At the LDA level, In4PAs3 on AlIn3As4 at +0.5% strain, cation first (remark: positive if it keeps its carrier in the second material) shows a VBO of -0.0928 eV and a ΔE_CB of -0.198 eV.
At the BEEF-vdW level, a H interstitial defect (H_i) in PrHoAl4 in P6/mmm (remark: 4f moments left out) shows an E_b of one added H atom of 0.15 eV, a partial atomic volume of a single added H atom of 0.8 Å³ and a M_tot(host cell + one H atom) − M_tot(host cell) of 0.00 μ_B.
According to DD-r2SCANH with spin-orbit coupling, BiAsO4 in I41/a has a difference between the lowest direct and fundamental band gaps (E_dir − E_g) in DD-r2SCANH of 0.15 eV.
At the DFT (PBEsol) level, BaAg in Pnma shows a magnetic moment of 0.00 μB per atom.
At the DFT (r2SCAN) level, the (110) face of Ca2GaON in P4/nmm shows a work function φ of 2.97 eV.
At the r2SCAN+rVV10 level, Cs2SnO2 in P-1 shows an energy above the lowest-energy combination of other phases of 9 meV per atom.
According to r2SCAN+rVV10, SbO(PO4) in C2/c has a mass density of 4.49 g/cm³, an energy above the lowest-energy combination of other phases of -106 meV per atom and a cohesion energy of 4.93 eV/atom.
At the an independent-particle absorption spectrum (r2SCAN, shifted to HSE06's gap) level, NaLiMg2Cl6 in C2/m (gap: HSE06, wavelength: 589, thickness: 500) shows a calculated absorption onset offset E_onset − E_g of 0.02 eV, an index of refraction n for 589 nm light of 1.68 and a double refraction for 589 nm light of 0.015.
At the DFT (PBE) level, KTh2Te6 in Amm2 shows a magnetic moment of 0.00 μB per atom.
At the PBEsol level, Si: silicon with 2 As added and 3 Si removed, structure 28a9a3 shows a ΔE vs. initial structure of 0.33 eV.
At the r2SCAN+U level, rhombohedral CuFeO2 shows a magnetic moment of 0.00 μB per atom. Experimentally, it has a saturation moment per atom of 1.25 μB (delafossite, rhombohedral, powder, in a saturating field, 8 K, pulsed-field magnetization).
At the DFT (r2SCAN) level, ZrIrZn in Pnma shows a magnetic moment of 0.00 μB per atom.
At the G₀W₀@r2SCAN level, InCrO4Cl in C2/m shows a one-shot GW band gap of 4.42 eV.
At the DFT (r2SCAN) level, Na3La2Th in P-3m1 shows an enthalpy of formation of 0.03 eV/atom.
At the HSE (25% exact exchange in Si, 33% in Ge) defect energies with mass action level, Ge:Ga (N_Ga = 10^20.03 cm⁻³, T_growth = 850 °C) (remark: an upper limit) shows a log₁₀ of the concentration of compensating charges in cm⁻³ of 12.
According to hybrid DFT (HSE06), YScO2Te in I4mm has a calculated E_g of 1.08 eV.
According to DFT (r2SCAN), alpha-Na2MgPb has an average volume per atom of 28.4 Å3/atom. In the lab, Na2MgPb (P63/mmc) shows a volume of 28.75 Å³/atom (293 K, diffraction).
According to PBEsol, Ru: the Ru(0001) surface with 1 O, 2 Ru and 1 H added, structure 6e605e has a ΔE vs. initial structure of 0.03 eV.
At the r2SCAN level, 10^19.12 cm⁻³ Zn-doped GaAs from growth at 1000 °C and anion share 0.48 shows a log₁₀(p/cm⁻³) of 19.12, a log₁₀ of the concentration of compensating charges in cm⁻³ of 13.71, a log10 of the solubility limit in cm⁻³ of 20.75 and a dopant supersaturation of -0.936 eV.
According to DFT (r2SCAN), MgZn2-type KNa2 has a mass density of 0.95 g/cm³, an energy above the lowest-energy combination of other phases of -3 meV per atom, a cohesion energy of 1.00 eV/atom and a DOS(E_F) of 0.56 per eV per atom.
At the r2SCAN+rVV10 level, GdIBrCl in Cmc2_1 shows an average volume per atom of 30.2 Å3/atom.
At the r2SCAN+rVV10 level, Rb2S in Pnma shows an enthalpy of formation of -1.23 eV/atom. In experiments on Rb2S (Fm-3m), the formation enthalpy is -348.3 kJ/mol (298 K).
According to vdW-DF-cx, LaAlI in P-3m1 has an enthalpy of formation of -0.98 eV/atom.
At the r2SCAN+rVV10 level, the (0001) face of LiNbTe2 in P6_3/mmc shows a surface formation energy of 0.53 J/m².
According to hybrid DFT (HSE06), MgTiW3N6 in P-31m has an enthalpy of formation of -0.91 eV/atom.
According to DFT (r2SCAN), HfPoSe in Pnma has a mass density of 8.27 g/cm³, an energy above the lowest-energy combination of other phases of 1 meV per atom, a cohesion energy of 4.80 eV/atom and a DOS(E_F) of 0.10 per eV per atom.
At the r2SCAN+rVV10 level, LiMgCl3 in P3m1 shows an average volume per atom of 21.4 Å3/atom.
According to r2SCAN+rVV10, the (01-12) surface of PbCdBr3 in R-3 has a surface formation energy of 0.09 J/m².
At the r2SCAN+D4 level, AlSe in R3m shows an energy barrier for interlayer sliding of 0.87 meV/Å² and a sliding energy barrier (higher value if there are two interlayer gaps) of 0.87 meV/Å².
At the DFT (r2SCAN) level, La5Rh4P in Immm shows a mass density of 7.63 g/cm³, an energy above the lowest-energy combination of other phases of 88 meV per atom, a cohesion energy of 5.40 eV/atom and a DOS(E_F) of 0.31 per eV per atom.
According to DFT (r2SCAN), the (0001) face of CsThAu4 in P6/mmm has a surface formation energy of 0.36 J/m².
At the DFT (r2SCAN) level, CaNi3Cu2 in P6/mmm (remark: the magnetic order is undecided) shows a largest local moment of 0.23 μ_B, a saturation magnetic polarisation J_s of 0.08 T, a magnitude of the spin polarisation P at the Fermi energy of 43 % and an energy of the lowest non-ferromagnetic order relative to the ferromagnetic state of 0.0 meV per magnetic atom.